the study of a defect in HSE06 (with r2SCAN's lattice and size correction) run on Sm2As4O9 (P-1, no. 2), Cl incorporated on the O sublattice (ClO) (remark: 4f levels left out) finished: E_C − E_D (HSE06) = 2.21 eV, acceptor transition level of the defect above the valence band maximum (HSE06) = 2.28 eV, deepest defect level from the nearest band edge (HSE06) = 2.21 eV
r2SCAN+rVV10 run on La3Bi2Se (P-3m1, no. 164) finished: crystallographic density D_x = 7.55 g/cm^3, energy above the convex hull of competing phases = 16 meV per atom, atomisation energy per atom = 5.03 eV per atom, density of states at the Fermi energy = 0.36 per eV per atom
r2SCAN+rVV10 run on Sc4TeS2 (Cmcm, no. 63) finished: crystallographic density D_x = 4.37 g/cm^3, energy above the convex hull of competing phases = 26 meV per atom, atomisation energy per atom = 5.26 eV per atom, density of states at the Fermi energy = 0.58 per eV per atom
the study of a defect (r2SCAN, against HSE06's band edges) run on monoclinic Cu2GeS3 (Cc), interstitial Cd finished: ΔH_f of the defect at E_F = E_VBM + E_g/2 in its most favorable growth limit = 2.85 eV, ΔE_f of the interstitial (E_F at mid-gap, μ of the pure element) = 1.80 eV
r2SCAN+rVV10 run on KAgTe (P4/nmm, no. 129) finished: formation energy from the elements = -0.73 eV per atom
r2SCAN+rVV10 run on HfCoGa5 (P4/mmm, no. 123) finished: mean atomic volume = 15.5 Å³/atom
r2SCAN run on ZnGa5O8 (F-43m, no. 216) finished: net spin moment = 0.00 μB/atom
r2SCAN run on In5As3S3 (Cm, no. 8) finished: net spin moment = 0.00 μB/atom
HSE06 run on CdGeSbP (Cc, no. 9) finished: calculated E_g^dir = 0.79 eV
r2SCAN run on Cu2AlBSe4 (I-4) finished: mean atomic volume = 19.2 Å³/atom
r2SCAN run on Co8PdGe8Te7 (P1, no. 1) finished: shear modulus of elasticity = 70 GPa, Young's modulus (Y) = 173 GPa
HSE06+D3 run on downeyite (SeO2) finished: mean atomic volume = 14.4 Å³/atom; vs lab value: volume = 14.65 Å³/atom (173 K, diffraction)
QSGW run on Zn2GeS4 (I-42m, no. 121) finished: calculated VBM–CBM gap = 4.54 eV
r2SCAN+rVV10 run on Mg6Ge2Si (Immm, no. 71) finished: crystallographic density D_x = 2.78 g/cm^3, energy above the convex hull of competing phases = 0 meV per atom, atomisation energy per atom = 2.95 eV per atom
r2SCAN+rVV10 run on Ta2NiSe4 (P-3m1), (0001) surface finished: surface energy σ = 0.20 J/m^2
r2SCAN+U run on LiVO(AsO4) (P2_1/m, no. 11), neutral O vacancy (Vac_O), O-rich finished: defect formation enthalpy ΔH_f = 2.73 eV